Calculated properties

At the r²SCAN level, NaIO3 [Pnma, #62] shows a Pugh's ratio B/G of 1.62, a speed of longitudinal sound waves of 3.74 km s⁻¹, a transverse acoustic velocity of 2.18 km s⁻¹, a mean sound velocity vm of 2.42 km s⁻¹, a TD of 293 K and a κph,min of 0.75 W m⁻¹ K⁻¹. At the r2SCAN+rVV10 level, PdSn4S3 [Pm, #6] shows a position of the reflectivity dip of 390 nm and a reflectance at the dip of 41 %. At the r²SCAN level, L12 ScAl3 [Pm-3m] (remark: metallic, and in good metals electrons carry most of the heat) shows a Wiedemann–Franz electronic thermal conductivity at 300 K of 120 W m⁻¹ K⁻¹, a Pugh's ratio B/G of 1.18, a speed of longitudinal sound waves of 8.09 km s⁻¹, a transverse acoustic velocity of 5.10 km s⁻¹, a mean sound velocity vm of 5.61 km s⁻¹, a TD of 649 K and a κph,min of 1.5 W m⁻¹ K⁻¹. At the r²SCAN level, CrCoNiRh [Pmmm, #47] shows a n(Cr 3d) per atom summed over filled states of 5.0, a band center ε_3d − EF of occupied Cr states of -2.61 eV, a n(Co 3d) per atom summed over filled states of 7.6, a band center ε_3d − EF of occupied Co states of -2.96 eV, a n(Ni 3d) per atom summed over filled states of 8.8 and a band center ε_3d − EF of occupied Ni states of -2.22 eV. According to r2SCAN shifted to the HSE06 gap, Li2In2SiS6 [Cc, #9] has a real part of the refractive index for E ∥ b at 589 nm of 2.25, an index of refraction at 589 nm along a principal axis tilted 7° from a of 2.29 and a n (λ = 589 nm, E nearly ⊥ ab) of 2.31. At the r2SCAN+U level, BaInCrF6 [P3m1, #156] shows an elastic shear modulus of 20.4 GPa, a tensile modulus of 53.5 GPa, a Poisson's coefficient ν of 0.32, a calculated density of 5.18 g/cc, a bulk modulus (K) of 46.6 GPa and a universal elastic anisotropy (AU) of 0.18. At the r²SCAN level, SrLaGe2 [Pmc2_1, #26] shows a single-crystal elastic constant C44 of 32.7 GPa, a single-crystal elastic constant C55 of 53.1 GPa and a single-crystal elastic constant C66 of 35.5 GPa. At the r²SCAN level, the 119Sn Mössbauer spectrum of TiNiSn [Pnma] shows an isomeric shift of Sn referred to CaSnO3 or SnO2 of 1.56 mm/s, a Mössbauer quadrupole splitting of tin of 0.36 mm/s, an electric field gradient (EFG) Vzz at tin nuclei of -3.95 ×10²¹ V/m² and an EFG asymmetry (Sn) of 0.78. According to r2SCAN+rVV10, Cs2KNp3S8 [R3m, #160] has an average QTAIM charge of Cs of 0.81 e, an average QTAIM charge of K of 0.85 e, an average QTAIM charge of Np of 2.05 e and an average QTAIM charge of S of -1.08 e. At the r²SCAN level, Y6Se3S2 [C2/m, #12] shows a plasma frequency ωp of 2.75 eV, a root-mean-square Fermi velocity of 4.02 ×10⁵ m/s, a ρλ of 28.0 ×10⁻¹⁶ Ω m², a lowest Drude plasma frequency of 2.23 eV, a plasma frequency along the direction where it is highest of 3.18 eV and a ρλ product along the best axis of 22.5 ×10⁻¹⁶ Ω m². According to r²SCAN, LaNiIn5 [P4/mmm, #123] has a cell volume per atom of 23.7 Å³ per atom. According to r²SCAN, SrZn2WN4 [I-42m] has an average QTAIM charge of Sr of 1.53 e, an average QTAIM charge of Zn of 1.11 e, an average QTAIM charge of W of 2.45 e and an average QTAIM charge of N of -1.55 e. According to r²SCAN, Zr3Ga4 [Cmcm, #63] has a real relative permittivity (n² − k²) at 633 nm of 4.8 and a dielectric loss factor ε″ at 633 nm wavelength of 20. At the r²SCAN level, Ni2GaSe2S [Cc, #9] shows a n(Ni 3d) per atom summed over filled states of 8.6, a band center ε_3d − EF of occupied Ni states of -2.56 eV, a n(Ga 4s) per atom summed over filled states of 1.1, a band center ε_4s − EF of occupied Ga states of -8.43 eV, a n(Ga 4p) per atom summed over filled states of 1.7 and a n(Se 4p) per atom summed over filled states of 4.6. According to r²SCAN, BaMgAu4Zn2 [R-3m, #166] has a single-crystal elastic constant C11 of 108 GPa, a single-crystal elastic constant C12 of 57.2 GPa, a single-crystal elastic constant C13 of 41.3 GPa, a single-crystal elastic constant C33 of 77.6 GPa, a single-crystal elastic constant C44 of 19.5 GPa and a single-crystal elastic constant C14 of -12.8 GPa. According to r²SCAN, Co3Se8 [R-3, #148] has a local magnetic moment on Co of 0.52 μB. According to r²SCAN, Hf2V2GeSi [P4mm, #99] has a ρλ along the worst axis of 29.7 ×10⁻¹⁶ Ω m². According to r2SCAN+rVV10, C2H8AgN2O4Re [P-1] has a n(Ag 4d) per atom summed over filled states of 9.8, an Ag 4d-band center vs. VBM (occupied states) of -2.40 eV, a n(Re 5d) per atom summed over filled states of 3.9, a Re 5d-band center vs. VBM (occupied states) of -5.77 eV, a n(C 2p) per atom summed over filled states of 2.9 and a C 2p-band center vs. VBM (occupied states) of -5.50 eV. At the r²SCAN level, La3Pd3Au2 [P-62m, #189] shows a density of states at the Fermi energy of 0.36 per eV per atom. According to HSE06, Ca6MnP5 [P6_3/mcm, #193] has a computed Eg (one spin channel) of 1.11 eV. At the r²SCAN level, Sn-119 Mossbauer data on Ir5Sn7 [I4mm, #107] shows an average Mössbauer isomer shift (IS) referenced to CaSnO3 or SnO2 of 1.65 mm/s. At the HSE06 level, La5O4(TeO3)2Cl3 [C2/m, #12] shows a computed energy band gap of 4.87 eV. At the r²SCAN level, Sr4PdAg [C2/c, #15] shows an average QTAIM atomic volume of Sr of 29.3 Å^3, an average QTAIM atomic volume of Pd of 45.4 Å^3 and an average QTAIM atomic volume of Ag of 59.5 Å^3. At the r²SCAN level, BaAg2Sn2 [P4/nmm, #129] shows an ε2 at 0.5 eV excluding the intraband (Drude) term of 43, an ε2 at 0.75 eV excluding the intraband (Drude) term of 26, an ε2 at 1 eV excluding the intraband (Drude) term of 29, an ε2 at 1.25 eV excluding the intraband (Drude) term of 17, an ε2 at 1.5 eV excluding the intraband (Drude) term of 12 and an ε2 at 2 eV excluding the intraband (Drude) term of 7.4. At the r²SCAN level, RbAu2In2 [C2/m, #12] shows a computed energy gap including spin-orbit interaction of 0.00 eV. At the r2SCAN+rVV10 level, C18H14N4O2 [P-1] shows a cell volume per atom of 9.0 Å³ per atom. Experiment gives it a volume of 9.62 Å³/atom (293 K, diffraction). According to r2SCAN+rVV10, Cs2CuCdBr5 [Cmc21] has a cell volume per atom of 34.5 Å³ per atom. According to r²SCAN, Ca2YAl9 [R-3m, #166] has a plasma frequency ωp of 3.98 eV, a root-mean-square Fermi velocity of 5.24 ×10⁵ m/s, a ρλ of 18.0 ×10⁻¹⁶ Ω m², a lowest Drude plasma frequency of 3.67 eV, a plasma frequency along the direction where it is highest of 4.13 eV and a ρλ product along the best axis of 16.9 ×10⁻¹⁶ Ω m². At the r2SCAN+SOC level, C10H11NO2 [P-1, #2] shows a valence-band spin splitting of 0.00 meV, a linear-in-k valence-band spin-splitting parameter of 0.00 eV Å, an energy separation of the spin-split conduction bands of 0.00 meV and a conduction-band spin-splitting coefficient α of 0.00 eV Å. According to r²SCAN, Y2Rh3Sb [P6_3/mmc, #194] has a L* of 81, a color coordinate a* of -3, a color parameter b* of 4 and a chroma C* of 5. At the r²SCAN level, EuAu2(SO4)4 [C2/m, #12] shows a cell volume per atom of 14.6 Å³ per atom. According to r2SCAN+rVV10, HgBiSb [C2/m, #12] has an ε2 at 0.5 eV excluding the intraband (Drude) term of 300, an ε2 at 0.75 eV excluding the intraband (Drude) term of 126, an ε2 at 1 eV excluding the intraband (Drude) term of 47, an ε2 at 1.25 eV excluding the intraband (Drude) term of 42, an ε2 at 1.5 eV excluding the intraband (Drude) term of 30 and an ε2 at 2 eV excluding the intraband (Drude) term of 8.6.